Calculated properties

Within DFT-HSE06, monoclinic RaCu2ThS4 [P21, no. 4] is found to have a computed bandgap energy of 2.62 eV.

ScGaTe3 [Cmc21] was studied in G0W0 with spin-orbit coupling, where its computed bandgap energy equals 1.13 eV.

Within DFT-r2SCAN, GaAsSe [R-3m] is found to have a computed bandgap energy of 0.92 eV.

rhombohedral CaMgS2 [R-3m, no. 166] (start: r²SCAN) was studied in GW (G0W0 from r2SCAN), where its computed bandgap energy equals 4.77 eV.

Within DFT-HSE06, Na2AgSb [Cmcm] is found to have a computed bandgap energy of 1.06 eV.

Within DFT-HSE06, orthorhombic LaMoN3 [Pna21, no. 33] is found to have a computed bandgap energy of 1.73 eV.

rhombohedral HfTi2Hg2C2 [R-3m, no. 166] was studied in DFT-r2SCAN, where its computed bandgap energy equals 0.00 eV.

orthorhombic LiAlB8 [Pmn21, no. 31] was studied in DFT-HSE06, where its computed bandgap energy equals 0.00 eV.

Within DFT-r2SCAN, monoclinic Y8ThC2N4F6 [Cm, no. 8] is found to have a computed bandgap energy of 0.00 eV.

Within DD-r2SCANH with spin-orbit coupling, HgSn(BO3)2 [R-3] is found to have a computed bandgap energy of 4.79 eV.

monoclinic K3Bi2(AsO4)3 [C2/c, no. 15] was studied in DFT-HSE06, where its computed bandgap energy equals 4.95 eV.

tetragonal KSr4GaAs2Te3 [P42/m, no. 84] was studied in r2SCAN+rVV10, where its computed bandgap energy equals 1.63 eV.

rhombohedral ordered SnSe0.75S1.25 [R3m, no. 160] was studied in DFT-HSE06, where its computed bandgap energy equals 1.34 eV. In experiments on SnSe0.75S1.25 (alloy, P-3m1), the optical gap is 1.71 eV (300 K, piezoreflectance).

Within DFT-HSE06, monoclinic Cu2GeS3 [Cc] is found to have a computed bandgap energy of 1.35 eV. In the lab, it shows a band gap of 1.65 eV (powder, 295 K, quantum-efficiency edge).

orthorhombic MgMoTeO6 [P21212, no. 18] was studied in DFT-HSE06, where its computed bandgap energy equals 4.19 eV.

Within DFT-HSE06, monoclinic CuMn15Se15Br [Cm, no. 8] is found to have a computed bandgap energy of 2.43 eV.

triclinic LaY3Hf2Ta2N10 [P1, no. 1] was studied in HSEsol, where its computed bandgap energy equals 0.80 eV.

monoclinic AuPO3 [C2/c, no. 15] was studied in DFT-HSE06, where its computed bandgap energy equals 2.58 eV.

Within DFT-r2SCAN, tetragonal Ti2CuHg [P4mm, no. 99] is found to have a computed bandgap energy of 0.00 eV.

Within r2SCAN+rVV10, orthorhombic Ta2WMo2O14 [Pmn21, no. 31] is found to have a computed bandgap energy of 1.91 eV.

orthorhombic La2SnO [Cmcm, no. 63] was studied in DFT-HSE06, where its computed bandgap energy equals 0.00 eV.

orthorhombic Rb2PdAu2 [Cmce, no. 64] was studied in r2SCAN+rVV10, where its computed bandgap energy equals 0.00 eV.

Within DFT-r2SCAN, tetragonal Ti5Te4 [I4/m, no. 87] is found to have a computed bandgap energy of 0.00 eV.

MgVO2 [P2/m] was studied in DFT-HSE06, where its computed bandgap energy equals 3.14 eV.